SiGeS4 (space group I-4) (-3% biaxial strain in the (100) plane) was studied in r2SCAN, where its computed minimum direct band gap equals 3.004 eV.
Ge2SeTe (space group Pmn21, No. 31) was studied in GW (G₀W₀@PBEsol), where its computed minimum direct band gap equals 0.916 eV.
In the lab, unstrained SiO2 (P42/mnm) shows an optical gap of 8.75 eV (single crystal, 290 K, optical absorption threshold). Within DD-r2SCANH, alpha-quartz SiO2 (space group P3221) (+3% shear strain between [0001] and [11-20]) is found to have a computed minimum direct band gap of 10.62 eV.
ZrS2O8 (space group C2/m, No. 12) was studied in LDA (remark: doubtful: it relaxed to a cell whose proportions differ from the given one's by over 8%), where its computed minimum direct band gap equals 3.310 eV.
Within GW (G₀W₀@r2SCAN), tungsten bronze K2LaNb5O15 ((001) plane strained biaxially by -3.6%, remaining dimensions unchanged) is found to have a computed minimum direct band gap of 3.561 eV.
Ga7AlAs2Sb6 (space group Pm) was studied in M05-2X, where its computed minimum direct band gap equals 2.647 eV.
Within HSE06+D3(BJ), C6F8O4 (space group P-1, No. 2) (at 4.5 GPa) is found to have a computed minimum direct band gap of 4.622 eV.
Within TASK, Nb3SbO8F4 (space group Pmm2) is found to have a computed minimum direct band gap of 3.028 eV.
BaAl2ZrO6 (space group P21/c, No. 14) ((001) in-plane biaxial strain of -1.2%) was studied in HSE06@PBE, where its computed minimum direct band gap equals 5.766 eV.
Within r2SCAN, Ag5Co2S4Br (space group Imm2, No. 44) is found to have a computed minimum direct band gap of 0.256 eV.
Within WC, Si2C3 (space group C2/m, No. 12) (uniaxial strain ∥ [100]: -1%) is found to have a computed minimum direct band gap of 1.476 eV.
C2H4P4 (space group Cc, No. 9) was studied in rVV10, where its computed minimum direct band gap equals 1.353 eV.
Experiment gives unstrained TiO2 (anatase, I41/amd) a smallest direct gap of 3.5 eV. Within r2SCAN, anatase titanium dioxide (space group I41/amd, No. 141) ((001) in-plane biaxial strain of -2%) is found to have a computed minimum direct band gap of 2.980 eV.
Within evGW0@r2SCAN, Na3LaAs2 (space group P-3m1) is found to have a computed minimum direct band gap of 2.228 eV.
Within HSE06, MgCd4Zn3S8 (space group P3m1, No. 156) (+1.6% strain along the [0001] axis, no transverse cell relaxation) is found to have a computed minimum direct band gap of 2.299 eV.
Within M11-L, ScHI2 (space group R3m, No. 160) (under +3% shear between [1-100] and [0001]) is found to have a computed minimum direct band gap of 2.571 eV.